Cd4HgSeTe4 (I-4) by HSE06 → calculated band gap 1.14 eV
ThTlInF<sub>6</sub> (P-6), biaxially strained by -1.5% in the (0001) plane by PBEsol → lowest optical phonon at the zone centre (negative if imaginary) 14.39 cm⁻¹, mean electronic relative permittivity 3.595, long-wavelength refractive index (mean over directions) 1.896
WMoRhAg (Pmmm) by WC → density of states within about 0.2 eV of the Fermi level 0.941 states/eV per atom, mean Fermi velocity 3.420 10⁵ m/s
Tl<sub>2</sub>ZnF<sub>4</sub> (I4/mmm) by TASK → hole mass (harmonic mean over directions) 1.863 m_e
D022 TaAl3 (I4/mmm), +1% biaxial strain in the (001) plane by MACE-MPA-0 (machine-learned potential) → volume 15.5 Å³ per atom [expt.: unstrained TaAl3 (I4/mmm): volume 15.75 Å³/atom (293 K, diffraction)]
BaNiO3 (barium nickelate) (P63mc), uniaxially strained by +3% along [11-20] by mBEEF → volume 13.8 Å³ per atom [expt.: unstrained BaNiO3 (P63mc): volume 13.20 Å³/atom (diffraction)]
V<sub>2</sub>AlC MAX phase (P6<sub>3</sub>/mmc), under biaxial strain of -1.5% in the (10-10) plane, other dimensions fixed by HSE06 → density of states within about 0.2 eV of the Fermi level 0.407 states/eV per atom, energy relative to the unstrained cell 8.281 meV/atom, mean in-plane stress, positive in tension -7.868 GPa
VGeO<sub>4</sub> (I-4), uniaxially strained by -3% along [001], zero transverse strain by PBEsol → net moment 0.17 μB per atom